formula & space group & system & functional & remark & result & expt. \\
\hline
ZnIn2SnAs4 & I-42m & point defect Cd_Zn, 1 in 4 & HSE06 hybrid DFT & doubtful: it includes the strain energy of another functional's geometry & substitution energy 0.29 eV & - \\
PtGeS2Se & C2/m & point defect P_S (2-fold site), 12.5% P & DFT (PBEsol) & - & cell spin magnetic moment 0.912 μ_B; maximum local spin moment 0.687 μ_B & - \\
V6Cr5Al & C2/m & - & r2SCAN meta-GGA & - & near-Fermi-level density of states (DOS, window half-width ≈ 0.4 eV) 0.889 states/eV per atom & - \\
Sr6NbO8 & Fm-3m & point defect Va_O^0 (5-fold site), 30-atom cell & LAK & - & near-Fermi-level density of states (DOS, window half-width ≈ 0.4 eV) 0.437 states/eV per atom & - \\
ZnHgSe2 & Cm & - & r2SCAN+SOC & - & formation energy from the elements -0.54 eV/atom & - \\
Au5Cu3Sn8 & P3m1 & point defect Al_Sn (site 6 of 8), 1 in 24 & r2SCAN meta-GGA & - & near-Fermi-level density of states (DOS, window half-width ≈ 0.4 eV) 0.323 states/eV per atom & - \\
La2AsTe (11-20) surface & R-3m & 11.0 Å film & HSE06 hybrid DFT & - & near-Fermi-level density of states (DOS, window half-width ≈ 0.2 eV) 0.352 states/eV per atom & - \\
thortveitite-type indium digermanate & C2/m & point defect Li_Ge, 1 in 6 & MS-B86bl & - & computed energy gap between occupied and unoccupied states 0.723 eV & - \\
CoAl3 & P-3m1 & point defect Va_Al^0 (3-fold site), 36-atom cell & r2SCAN meta-GGA & - & average outward breathing displacement of the defect's nearest neighbours -0.113 angstrom; maximum atomic displacement in the host lattice 0.170 angstrom & - \\
NbV2Ga2 & P4/mbm & Fe substituting for V, 1 in 12 & r2SCAN meta-GGA & doubtful & near-Fermi-level density of states (DOS, window half-width ≈ 0.4 eV) 0.581 states/eV per atom; spin polarization ratio near the Fermi energy 1.70 %; cell spin magnetic moment 2.529 μ_B; maximum local spin moment 2.604 μ_B & - \\
CdHg2Zn3Te6 & P31m & - & MACE-MPA-0 (machine-learned potential) & - & Voigt–Reuss–Hill shear modulus 16.04 GPa; Young's modulus (Voigt–Reuss–Hill average) 42.36 GPa; highest phonon frequency at q = 0 for the cell used in the calculation 155.2 cm-1; CdZnTe2–HgZnTe2 mixing energy (P3m1 endmembers as reference) 0.135 meV atom⁻¹; Poisson's ratio ν_H in the Hill approximation 0.321; speed of sound (longitudinal, polycrystalline) 3.146 km/s & - \\
Mg6YAg4 & P-6m2 & neutral Ag vacancy (9-fold site), 33-atom cell & rev-vdW-DF2 & - & near-Fermi-level density of states (DOS, window half-width ≈ 0.4 eV) 0.444 states/eV per atom & - \\
ZnAlNO & Pmc2_1 & point defect As_O, 1 in 8 & DFT (PBEsol) & - & substitution energy 7.12 eV & - \\
Mg3Pt12Ge & P4/mmm & point defect Pt_Mg^0 (site 1 of 2), 32-atom cell, from the pure elements & DFT (PBEsol) & - & defect formation enthalpy ΔH_f 2.26 eV & - \\
elemental silicon & P2_1/m & point defect B_Si (site 7 of 9), 1 in 36 & HSE06 hybrid DFT & - & computed maximum gap around the Fermi energy 1.252 eV; computed energy gap between occupied and unoccupied states 0.000 eV & undoped Si (crystalline, Fd-3m): band gap 1.1 eV \\
germanium(IV) selenide & C2/m & - & HSE06+D3(BJ) & - & computed maximum gap around the Fermi energy 1.590 eV; computed energy gap between occupied and unoccupied states 1.590 eV & GeSe2 (amorphous): optical gap 2.24 eV (298 K, approximate) \\
NiAlNO & P4/nmm & (101) surface, 9.4 Å film & HSE06 hybrid DFT & - & near-Fermi-level density of states (DOS, window half-width ≈ 0.2 eV) 0.120 states/eV per atom & - \\
Ca2BiI & R-3m & point defect Va_I^0, 28-atom cell & DFT (PBEsol) & - & cell spin magnetic moment 1 μ_B; maximum local spin moment 0.010 μ_B & - \\
Y6CuBi2 & P31m & point defect Bi_Y^0 (11-fold site), 27-atom cell, from the pure elements & r2SCAN meta-GGA & - & defect formation enthalpy ΔH_f 0.56 eV & - \\
ZnIn5Te8 & C2 & - & DFT (PBEsol) & - & near-Fermi-level density of states (DOS, window half-width ≈ 0.4 eV) 0.372 states/eV per atom & - \\
Ga3Al2P3Sb2 & Cm & point defect Cu_i^0, 30-atom cell, from the pure elements & r2SCAN meta-GGA & - & defect formation enthalpy ΔH_f 2.00 eV & - \\
ScHf2Zn9 & C2/m & point defect Ga_Zn (site 2 of 3), 1 in 27 & r2SCAN meta-GGA & - & substitution energy -0.09 eV & - \\
SrSc2In3 (101) surface & P4/mmm & 13.8 Å film & DFT-LDA & - & near-Fermi-level density of states (DOS, window half-width ≈ 0.2 eV) 0.810 states/eV per atom & - \\
TaCo3 (0001) surface & P6_3/mmc & 8.2 Å film & r2SCAN meta-GGA & - & surface energy per unit area 2.38 J/m² & - \\
TiPt3Se8 & P-3m1 & point defect Ti_Pt^0 (site 2 of 2), 36-atom cell, from the pure elements & r2SCAN meta-GGA & doubtful: it includes the strain energy of another functional's geometry & defect formation enthalpy ΔH_f -1.81 eV & - \\
CuPt-ordered In2PAs & - & - & r2SCAN meta-GGA & - & lattice parameter a 4.246 angstrom; length of lattice vector c 20.82 angstrom; mass density 5.142 g/cm³; mean nearest-neighbor separation 2.581 angstrom; shortest interatomic distance 2.560 angstrom & - \\
Fe3Ni8 (001) surface & C2/m & 8.6 Å film & r2SCAN meta-GGA & - & net magnetization 1.38 μ_B/atom & - \\
HfPt3S8 & C2/m & isolated sheet, 1 layer & TASK & - & CBM depth below vacuum 4.89 eV & - \\
CrNi5 & P4/mmm & - & MEAM (force field) & - & V/N 11.1 Å³ per atom & - \\
SrCuBiS3 & Cmcm & point defect Va_Bi^0, 36-atom cell & r2SCAN meta-GGA & - & average outward breathing displacement of the defect's nearest neighbours 0.036 angstrom; maximum atomic displacement in the host lattice 0.332 angstrom & - \\
SrMgPt2Si2 (10-10) surface & P-3m1 & 11.0 Å film & DFT (PBEsol) & doubtful & near-Fermi-level density of states (DOS, window half-width ≈ 0.2 eV) 0.499 states/eV per atom & - \\
MgPt3 & Pm-3m & - & r2SCAN+SOC & - & V/N 15.1 Å³ per atom & MgPt3 (P4/mmm): volume 14.00 Å³/atom (diffraction) \\